Compound	Space group	System	Functional	Result	experiment
BPt2	#123	-	r²SCAN	density 17.14 g cm⁻³; mean NN distance 2.328 angstrom; unit cell dimension a 3.799 angstrom; c lattice constant 2.692 angstrom; mean Pt–neighbor distance (15 nearest neighbors) 2.963 angstrom	-
vanadium(IV) telluride (VTe2)	#164	-	SCAN+rVV10	density of states within about 0.4 eV of the Fermi energy 0.673 states/eV per atom; spin polarisation in the vicinity of the Fermi level 73.58 %; maximum spin magnetic moment on a single atom 1.692 μ_B	-
zinc-blende germanium carbide	#216	-	DD-RSH-CAM	computed Eg 2.48 eV	-
ordered Al0.5In0.5Se	#123	1/1 SL	MS-B86bl	volume per atom 23.0 Å³ per atom	-
AlFe2Ni	#216	-	LDA	magnetic moment per atom 1.13 μB/atom	saturation moment per atom 1.115 μB (inverse Heusler, Hg2CuTi type, SQUID magnetometry)
PtRuV2	#47	3/3 SL	r²SCAN	density 11.98 g cm⁻³; mean NN distance 2.648 angstrom; unit cell dimension a 2.724 angstrom; cell parameter along the b axis 3.713 angstrom; c lattice constant 16.36 angstrom; mean Pt–neighbor distance (12 nearest neighbors) 2.708 angstrom	-
ordered Hf0.5Zr0.5O2	#4	2/2 SL	HSE06	me* 1.41 mₑ	-
Ni3Pd3Sn2	#25	1/1 SL	PBEsol	density of states within about 0.4 eV of the Fermi energy 0.713 states/eV per atom	-
CaCoAuSi2	I-4m2	-	r²SCAN	ΔHf -0.48 eV atom⁻¹	-
AgAuBi2CuIn	#25	1/1 SL	PET-OMat-S (machine-learned potential)	volume per atom 24.5 Å³ per atom	-
Hf2Cu3	P4/nmm	-	r²SCAN	density of states within about 0.4 eV of the Fermi energy 0.414 states/eV per atom	-
rock-salt scandium(III) nitride	-	-	PBEsol	Poisson's ratio νH in the Hill approximation 0.191; polycrystalline longitudinal elastic wave velocity vl 9.979 km s⁻¹; transverse wave speed cT in a polycrystalline solid 6.165 km s⁻¹; θD from the mean sound velocity 905.2 K	Debye temperature 721 K